crystal  symmetry  case  functional  remark  result  observed
Si$_{4}$C$_{3}$Ge  No. 156  -  GFN1-xTB (tight binding)  -  near-Fermi-level density of states (DOS, window half-width ≈ 0.2 eV) 0.207 states/eV per atom  -
Pt2GeSi  Pmn21  -1.5% biaxial strain in the (001) plane  PBE  -  near-Fermi-level density of states (DOS, window half-width ≈ 0.2 eV) 0.243 states/eV per atom; elastic strain energy 5.414 meV/atom; ⟨σ$_{∥}$⟩ (tension positive) -3.603 GPa  -
ScCu  No. 63  -  PBEsol  -  near-Fermi-level density of states (DOS, window half-width ≈ 0.2 eV) 0.835 states/eV per atom  -
WTiN$_{2}$  No. 123  -  optB86b-vdW  -  near-Fermi-level density of states (DOS, window half-width ≈ 0.2 eV) 0.529 states/eV per atom; average v$_{F}$ 6.158 10⁵ m/s  -
CoPdSi2  P21  -  PBE  -  near-Fermi-level density of states (DOS, window half-width ≈ 0.2 eV) 0.421 states/eV per atom  -
ReMoSe$_{4}$  No. 187  -  vdW-DF-cx  -  near-Fermi-level density of states (DOS, window half-width ≈ 0.2 eV) 0.546 states/eV per atom  -
TiSSe  -  nanosheet  LDA  -  near-Fermi-level density of states (DOS, window half-width ≈ 0.2 eV) 0.287 states/eV per atom; average in-plane Young's modulus of the sheet 67.39 N/m  -
Hf2Zr2C3N  R3m  +3% uniaxial strain along [0001], other dimensions held  PBEsol  -  near-Fermi-level density of states (DOS, window half-width ≈ 0.2 eV) 0.172 states/eV per atom; elastic strain energy 15.76 meV/atom; stress along the uniaxial loading direction (positive for tension) 13.79 GPa  -
Ga$_{2}$PdLi  No. 225  (001) in-plane biaxial strain of +1.6%  r2SCAN  -  near-Fermi-level density of states (DOS, window half-width ≈ 0.2 eV) 0.219 states/eV per atom; average v$_{F}$ 10.90 10⁵ m/s; elastic strain energy 1.578 meV/atom; ⟨σ$_{∥}$⟩ (tension positive) 1.182 GPa  -
L10 FeNi  No. 123  -  PBE  -  near-Fermi-level density of states (DOS, window half-width ≈ 0.2 eV) 0.638 states/eV per atom; average v$_{F}$ 4.636 10⁵ m/s; spin polarisation of the electronic states near the Fermi level -46.49 %; maximum spin magnetic moment on a single atom 2.659 μ_B; modulus of rigidity (Hill average) 86.87 GPa; Hill Young's modulus E$_{H}$ 227.5 GPa  Fe0.5Ni0.5 (alloy, Fm-3m): ordered moment 2.54 μB (single crystal, for Fe, 300 K, disordered, neutron scattering)
TaMoS4  -  sheet  LDA  -  near-Fermi-level density of states (DOS, window half-width ≈ 0.2 eV) 0.405 states/eV per atom  -
Re$_{3}$B  No. 63  -  r2SCAN  -  near-Fermi-level density of states (DOS, window half-width ≈ 0.2 eV) 0.548 states/eV per atom  -
rammelsbergite (NiAs2)  Pnnm  -  PBE  -  near-Fermi-level density of states (DOS, window half-width ≈ 0.2 eV) 0.404 states/eV per atom  -
PtRu$_{2}$  No. 194  -  LDA (VWN)  -  near-Fermi-level density of states (DOS, window half-width ≈ 0.2 eV) 1.142 states/eV per atom  -
Y2Ni3SbCl  R3m  -  PBE  -  near-Fermi-level density of states (DOS, window half-width ≈ 0.2 eV) 0.680 states/eV per atom  -
AlZr$_{6}$Sb  No. 12  (001) in-plane biaxial strain of +2%  PBEsol  -  near-Fermi-level density of states (DOS, window half-width ≈ 0.2 eV) 1.059 states/eV per atom; elastic strain energy 5.328 meV/atom; ⟨σ$_{∥}$⟩ (tension positive) 2.193 GPa  -
mitrofanovite Pt$_{3}$Te$_{4}$  No. 166  (0001) in-plane biaxial strain of +0.8%  PBE+D3(BJ)  -  near-Fermi-level density of states (DOS, window half-width ≈ 0.2 eV) 0.334 states/eV per atom; elastic strain energy 1.626 meV/atom; ⟨σ$_{∥}$⟩ (tension positive) 1.384 GPa  -
MoVGeSi$_{3}$  No. 38  external pressure of 4.5 GPa  MS2  -  near-Fermi-level density of states (DOS, window half-width ≈ 0.2 eV) 0.352 states/eV per atom  -
Bi$_{6}$YNa  No. 123  external pressure of 6 GPa  RPBE  -  near-Fermi-level density of states (DOS, window half-width ≈ 0.2 eV) 0.443 states/eV per atom  -
P-AlTi$_{3}$C  -  -  rVV10  -  near-Fermi-level density of states (DOS, window half-width ≈ 0.2 eV) 0.606 states/eV per atom  -
Zr2CAl MAX phase  P63/mmc  -  PW91  -  near-Fermi-level density of states (DOS, window half-width ≈ 0.2 eV) 0.336 states/eV per atom  -
Nb3Sb  Pm-3n  -3.6% biaxial strain in the (001) plane  LDA  doubtful  near-Fermi-level density of states (DOS, window half-width ≈ 0.2 eV) 0.463 states/eV per atom  -
wüstite (FeO)  -  (111) in-plane biaxial strain of +0.8%  PBEsol  -  near-Fermi-level density of states (DOS, window half-width ≈ 0.2 eV) 0.603 states/eV per atom; average v$_{F}$ 3.191 10⁵ m/s; spin polarisation of the electronic states near the Fermi level -99.48 %; maximum spin magnetic moment on a single atom 3.542 μ_B; elastic strain energy 0.723 meV/atom; ⟨σ$_{∥}$⟩ (tension positive) 1.454 GPa  FeO (Fm-3m): ordered moment 4.03 μB (for Fe, for the composition Fe₀.₉₉O, at 8 K, by neutron diffraction, on a powder)
Ti$_{2}$TaZrSi$_{4}$  No. 47  (100) in-plane biaxial strain of -1.2%  PBEsol  -  near-Fermi-level density of states (DOS, window half-width ≈ 0.2 eV) 0.529 states/eV per atom; elastic strain energy 3.325 meV/atom; ⟨σ$_{∥}$⟩ (tension positive) -2.599 GPa  -